Computed values

Cs2TiF6 (P-3m1) was studied in DFT-PBEsol (remark: without LO-TO splitting), where its highest-frequency Γ mode without LO–TO splitting equals 577 cm-1.
Fe2Ni3 (I4/mmm) was studied in PET-OMat-S (machine-learned potential) (remark: without LO-TO splitting), where its highest-frequency Γ mode without LO–TO splitting equals 243 cm-1.
As measured, unstrained Ba2MgWO6 (Fm-3m) has a highest zone-centre phonon of 813 cm⁻¹ (powder, Raman). double perovskite Ba2MgWO6 (Fm-3m) (-3% uniaxial strain along [001]) was studied in DFT-PBE (remark: without LO-TO splitting), where its highest-frequency Γ mode without LO–TO splitting equals 798 cm-1.
Sc$_{2}$InN$_{3}$ (P$\bar{3}$m1) (at a pressure of 3 GPa) was studied in SevenNet-l3i5 (machine-learned potential) (remark: without LO-TO splitting), where its highest-frequency Γ mode without LO–TO splitting equals 629 cm-1.
Within CHGNet 0.3.0 (machine-learned potential), β′-MgAg (remark: without LO-TO splitting) is found to have a highest-frequency Γ mode without LO–TO splitting of 163 cm-1.
As measured, unstrained AlAs (zinc blende, F-43m) has a highest zone-centre phonon of 363 cm⁻¹ (Raman). zinc-blende AlAs (F-43m) (on the lattice of GaAs) was studied in DFT-PBE (remark: without LO-TO splitting), where its highest-frequency Γ mode without LO–TO splitting equals 344 cm-1.
Within DFT-PBEsol, ordered GaAs$_{0.875}$P$_{0.125}$ (P3m1) (biaxial ε$_{∥}$ = -0.8%, (0001) plane) (remark: without LO-TO splitting) is found to have a highest-frequency Γ mode without LO–TO splitting of 362 cm-1.
In experiments on unstrained S (Fddd), the highest zone-centre phonon is 477 cm⁻¹ (the highest of the modes with A_g symmetry, below 20 K, by vibrational spectroscopy). sulphur (P3$_{2}$21) (uniaxial [1$\bar{1}$00] strain of +3%) was studied in PET-MAD-S 1.6+D3(BJ) (machine-learned potential) (remark: without LO-TO splitting), where its highest-frequency Γ mode without LO–TO splitting equals 460 cm-1.
Within DFT-PBEsol, ScTlSe$_{2}$ (R$\bar{3}$m) (uniaxial [0001] strain of -1.2%) (remark: without LO-TO splitting) is found to have a highest-frequency Γ mode without LO–TO splitting of 263 cm-1.
As measured, unstrained SiO2 (P42/mnm) has a highest zone-centre phonon of 966.2 cm⁻¹ (Raman). Within non-SCC DFTB (tight binding), beta-cristobalite silicon dioxide (Fd$\bar{3}$m) (biaxial ε$_{∥}$ = +0.5%, (111) plane) (remark: without LO-TO splitting) is found to have a highest-frequency Γ mode without LO–TO splitting of 1267 cm-1.
InGa3N4 (Amm2) was studied in DFT-PBE (remark: without LO-TO splitting), where its highest-frequency Γ mode without LO–TO splitting equals 647 cm-1.
Within DFT-PBEsol, In$_{2}$GaAlO$_{6}$ (P$\bar{6}$m2) (biaxial ε$_{∥}$ = -2%, (11$\bar{2}$0) plane) (remark: without LO-TO splitting) is found to have a highest-frequency Γ mode without LO–TO splitting of 760 cm-1.